Computed values

Formula	Symmetry	Case	Method	Remark	Result	expt.
trigonal IrPdCoFe3	P3m1, #156	-	PET-OMat-S (machine-learned potential)	-	lowest optical phonon at the zone centre (negative if imaginary) 100.4 cm⁻¹	-
triclinic C16H2Br2F10N4	P-1, #2	at 2 gigapascals	DFT-LDA	doubtful	electron effective mass 8.38 electron masses	-
monoclinic CdSr2Ba3O6	C2, #5	-	BLYP+D3(BJ)	-	computed smallest direct gap 2.461 eV	-
2H β-GaSe	-	-	SCAN0	-	computed smallest direct gap 2.793 eV	smallest direct gap 1.97 eV (powder, diffuse reflectance)
tetragonal Pt2UGe2	P4/nmm, #129	-	DFT (PBEsol)	-	formation energy -0.50 eV per atom	-
tetragonal Mn4W2GeSi	P4/mmm, #123	-	DFT (PBEsol)	-	bulk modulus 277 GPa	-
BiMn2F9	P-3m1	-	PBEsol+DMFT	-	largest lasting moment of a d shell in the paramagnet 3.913 μB; largest instantaneous moment of a d shell 3.960 μB	-
tetragonal Sn2Pt5	P4/mmm, #123	-	r2SCAN meta-GGA	-	computed band gap 0.00 eV	-
rhombohedral Re3VTe8	R-3m, #166	-	MACE-MPA-0 (machine-learned potential)	doubtful: it includes the strain energy of another functional's geometry	formation energy 0.09 eV per atom	-
rhombohedral CaS2C2O6F6	R-3, #148	-	r2SCAN+D3(BJ)	doubtful	hole mass (harmonic mean over directions) 5.540 m_e	-
Pd4Ag5	Immm	-1.5% biaxial strain in the (100) plane	r2SCAN+D3(BJ)-ATM	-	computed band gap 0.00 eV	-
NbTa3C2	C2/m	+3% biaxial strain in the (001) plane	DFT (PBEsol)	-	volume 14.2 Å³ per atom	-
triclinic C10H6Te2	P-1, #2	-	M06-HF	-	computed smallest direct gap 8.025 eV	-
CrB-type MnB	-	-0.8% biaxial strain parallel to (010)	r2SCAN meta-GGA	-	magnetic moment 1.00 μB per atom	unstrained MnB (Cmcm): saturation moment per atom 0.77 μB (10 K, vibrating-sample magnetometry)
orthorhombic WLuO4	Cmmm, #65	-	DFT-LDA	doubtful: it includes the strain energy of another functional's geometry	formation energy -2.94 eV per atom	-
monoclinic Ag2Pt3Fe4	C2/m, #12	-	BEEF-vdW	-	density of states within about 0.2 eV of the Fermi level 0.727 states/eV per atom; spin polarisation near the Fermi level -59.69 %; largest spin moment on one atom 2.901 μB	-